According to PBEsol, Cd3HgTe4 (space group P-43m) has a bulk modulus K of 42 GPa.
According to PBEsol, the (110) surface plane of orthorhombic CrO4V (space group Cmcm) (film 4.6 angstroms in thickness) has a nearest-neighbor distance averaged over all atoms of 1.806 Å, a slab thickness d between the centres of the outermost atoms of 2.070 Å and a minimum interatomic distance of 1.739 Å.
At the PBEsol level, AlHSnSr (space group P3m1) shows a volume of 22 A^3/atom.
At the rev-vdW-DF2 level, a two-dimensional crystal of Cl2HfN2Ti (space group Pmm2) (1L) (remark: doubtful: it includes the strain energy of another functional's geometry) shows a formation energy of -1.9 eV/atom.
At the PBE level, the (11-20) surface plane of AlCNbTi (space group P-6m2) (film 4.6 angstroms in thickness) shows a workfunction of 3.7 eV.
According to r²SCAN, the (11-20) surface plane of CNTaTi (space group R3m) (film 6.1 angstroms in thickness) has a workfunction of 3.8 eV.
Experiment gives bulk Se4Ti3 (C2/m) a band gap of 0 eV (metallic, no gap). At the LDA level, the (0001) surface plane of Se4Ti3 (space group P63/m) (film 5.3 angstroms in thickness) shows a calculated VBM–CBM gap of 0.2 eV.
At the r²SCAN level, AlAs2Ga3Sb2 (space group Pmm2) shows a calculated width of the largest electronic gap close to EF of 0.567 eV and a calculated HOMO-LUMO gap of 0.567 eV.
According to PBE, the (110) surface plane of D03 Mn3Si (film 8.0 angstroms in thickness) has a workfunction of 4.6 eV.
According to MS2, Ba5Cs4Na3 (space group Amm2) (remark: doubtful: it includes the strain energy of another functional's geometry) has a formation energy of 0.2 eV/atom.
According to PBE, the (110) surface plane of Al2CuRu (space group P4/mmm) (film 4.3 angstroms in thickness) has a workfunction of 4.7 eV.
According to PBEsol, the (010) surface plane of Al2AsGa3Sb4 (space group Cm) (film 6.4 angstroms in thickness) has a workfunction of 4.9 eV.